DFT results

formula  space group  system  functional  remark  result  expt.
Pd1 V8  I4/mmm  -  PET-OMAD-S (machine-learned potential)  without LO-TO splitting  maximum zone-center phonon frequency (no LO-TO splitting) 299 cm^-1  -
ordered GaP<sub>0.6</sub>As<sub>0.4</sub>  Imm2  fixed Al<sub>5</sub>P<sub>3</sub>As<sub>2</sub> cell  DFT-HSE06  -  calculated bandgap energy 2.1 eV  unstrained GaP0.6As0.4 (alloy, F-43m): band gap = 2.1 eV (300 K)
ZrGaCd2  I4/mmm  -  PET-OMAD-S (machine-learned potential)  -  C44 22.84 GPa; Poisson's ratio (Hill) 0.405  -
ordered In<sub>0.5</sub>Ga<sub>0.5</sub>N  P-4m2  biaxially strained by -1% in the (100) plane  PBEsol on HSE06 bands + spin-orbit coupling  -  isotropically averaged electron mobility μ<sub>e</sub> at room temperature 3018 cm² V⁻¹ s⁻¹; average electron mobility μ<sub>e</sub> parallel to the strain plane at room temperature 2918 cm² V⁻¹ s⁻¹; electron drift mobility at room temperature, perpendicular to the strain plane 3218 cm² V⁻¹ s⁻¹; p-type carrier mobility at room temperature (orientational average) 179.0 cm² V⁻¹ s⁻¹; in-plane averaged hole mobility μ<sub>h</sub> (strained plane, T = 300 K) 249.8 cm² V⁻¹ s⁻¹; hole mobility perpendicular to the strained plane at room temperature 37.56 cm² V⁻¹ s⁻¹  -
Nb1 Pt6 Sn1  P4/mmm  -  MACE-MPA-0 (machine-learned potential)  -  average volume per atom 16 Å3/atom  -
Cd3 S2 Te4 Zn3  Cm  -  PET-OMAD-S (machine-learned potential)  -  Voigt–Reuss–Hill shear modulus 17.61 GPa; Hill-averaged Young's modulus 47.13 GPa; Poisson's ratio (Hill) 0.339; polycrystalline longitudinal sound velocity 3.617 km/s; polycrystalline shear wave velocity 1.786 km/s; elastic-constant Debye temperature T<sub>D</sub> 197.1 K  -
zinc hexafluorotitanate (ZnTiF<sub>6</sub>)  Fm-3m  -  DFT-PBEsol  -  static dielectric constant 8  -
Cd1 Mg2 O4 Zn1  Cm  -  DFT-r2SCAN  -  wavenumber of the lowest-lying optical phonon at the Brillouin zone centre (negative if imaginary) 74.33 cm^-1; ε<sub>∞</sub> (isotropic average) 3.649; directionally averaged long-wavelength refractive index 1.910  -
β-cristobalite silica  I-42d  biaxially strained by +3% in the (110) plane  DFT-HSE06  -  average volume per atom 16 Å3/atom  unstrained SiO2 (P3121): volume = 12.58 Å³/atom (diffraction)
B2PAs  P-4m2  -1.2% uniaxial strain along [100]  GFN1-xTB (tight binding)  -  strain-induced change in total energy 1.856 meV atom⁻¹; uniaxial stress (+ tensile, − compressive) -4.004 GPa  -
Hg2 Mg2 S5 Zn1  R3m  -  DFT-PBEsol  without LO-TO splitting  maximum zone-center phonon frequency (no LO-TO splitting) 385 cm^-1  -
Ag1 Ga1 Hg2 Te4  I-42m  -  DFT-HSE06  -  calculated bandgap energy 0.6 eV  -
Sc1 Sn1 Y1  P4/nmm  -  mBEEF  -  density of states N(E) averaged over approximately E<sub>F</sub> ± 0.2 eV 0.674 states/eV per atom  -
FrAlS2  C2/c  on the lattice of FrGaS2  DFT-PBEsol  -  static dielectric constant 8  -
LiGaCl4  I-4  -  DFT-r2SCAN  doubtful: it relaxed to a cell whose proportions differ from the given one's by over 8%  E<sub>form</sub> -1.6 eV per atom  -
Ce1 Cu1 Ge1  P6<sub>3</sub>/mmc  biaxially strained by -0.8% in the (0001) plane  DFT-r2SCAN  -  wavenumber of the lowest-lying optical phonon at the Brillouin zone centre (negative if imaginary) 64.45 cm^-1  -
F6 Ge1 Li1 Tl1  P312  -  DFT-r2SCAN  without LO-TO splitting  maximum zone-center phonon frequency (no LO-TO splitting) 608 cm^-1  -
H3 Na2 Rb1  Immm  +0.75% uniaxial deformation along [001]  DFT-HSE06  -  wavenumber of the lowest-lying optical phonon at the Brillouin zone centre (negative if imaginary) 72.98 cm^-1  -
Bi1 Zn1 Zr1  I4/mmm  -  HISS+SOC  -  density of states N(E) averaged over approximately E<sub>F</sub> ± 0.2 eV 0.402 states/eV per atom  -
ordered Ta<sub>0.5</sub>Nb<sub>0.5</sub>  Fd-3m  -  PET-OMat-S (machine-learned potential)  without LO-TO splitting  maximum zone-center phonon frequency (no LO-TO splitting) 190 cm^-1  -
nickel monoboride (NiB)  Cmcm  strained +3% in shear between [010] and [100]  DFT-PBEsol  without LO-TO splitting  maximum zone-center phonon frequency (no LO-TO splitting) 789 cm^-1  -
NbCr2C2  R-3m  -  DFT-PBEsol  -  E<sub>form</sub> -0.2 eV per atom  -
Al2 Au2 Se3 Te1  C2  -  r2SCAN+D3(BJ)-ATM  -  calculated lowest direct bandgap 1.452 eV  -
Ag1 Al1 Ba1  P4/nmm  -  DFT-PBEsol  without LO-TO splitting  maximum zone-center phonon frequency (no LO-TO splitting) 226 cm^-1  -
Ge1 Ta1 Ti1  P4/nmm  -  PET-OMAD-S (machine-learned potential)  -  C11 167.6 GPa; C12 179.1 GPa; C13 114.9 GPa; C33 284.2 GPa; C44 29.81 GPa  -
Pb4GeSn3  Amm2  -0.8% biaxial strain in the (010) plane  DFT-PBEsol  without LO-TO splitting  maximum zone-center phonon frequency (no LO-TO splitting) 188 cm^-1  -
Cu2 Sc1 Sn3  P6/mmm  -  DFT-HSE06  -  E<sub>form</sub> 0.1 eV per atom  -
La1 P1 Pd1  F-43m  -  AM05  -  hole eff. mass (directional harmonic avg.) 0.204 m₀; Voigt–Reuss–Hill shear modulus 7.47 GPa; Hill-averaged Young's modulus 21.85 GPa; C11 146.0 GPa; C12 75.24 GPa  -
Au2AgZn  P4/mmm  -  DFT-r2SCAN  -  wavenumber of the lowest-lying optical phonon at the Brillouin zone centre (negative if imaginary) 61.10 cm^-1  -
Ga1 In3 S2 Se2  R3m  under 4.5 GPa  r2SCAN+D3(BJ)  -  unit cell dimension a 3.780 Å; lattice constant c 46.46 Å; mass density 5.514 g cm⁻³; average nearest-neighbor distance 2.499 Å; shortest Ga–neighbor distance in the first coordination shell 2.448 Å; longest Ga bond length in the first coordination shell 2.565 Å  -
Nb1 Ta2 V2  Amm2  -  DFT-PBEsol  -  E<sub>form</sub> 0.0 eV per atom  -
Zr2CN  P3m1  -  rev-vdW-DF2  -  average volume per atom 12 Å3/atom  -